Computed values

According to revTPSS, grossular (Al2Ca3O12Si3) has a volume of 10.5 Å³/atom. When it is measured, the volume is 10.39 Å³/atom (293 K, diffraction). According to LAK, orthorhombic O3TiY has a volume of 11.8 Å³/atom. In the lab, it shows a volume of 11.55 Å³/atom (293 K, diffraction). According to optB86b-vdW, BaIn2O4 (P21/c) has a volume of 14.9 Å³/atom. When it is measured, the volume is 14.68 Å³/atom (diffraction). At the PBE0 level, Ni3Sn-type CdMg3 shows a volume of 21.8 Å³/atom. At the r2SCAN meta-GGA level, HfRh (Pm-3m) shows a volume of 17.2 Å³/atom. In experiments on it, the volume is 16.80 Å³/atom (diffraction). According to r2SCANh, CdCl2-type NiCl2 (R-3m) has a volume of 21.0 Å³/atom. Experiment gives NiCl2 (R-3m) a volume of 20.31 Å³/atom (diffraction). According to PBE0, monoclinic In2Na2S6Si (Cc, monoclinic) has a volume of 25.5 Å³/atom. In the lab, it shows a volume of 24.43 Å³/atom (293 K, diffraction). At the HSE06+D3 level, geikielite (MgTiO3) (R-3) shows a volume of 9.9 Å³/atom. Experimentally, MgTiO3 (R-3) has a volume of 10.26 Å³/atom (diffraction).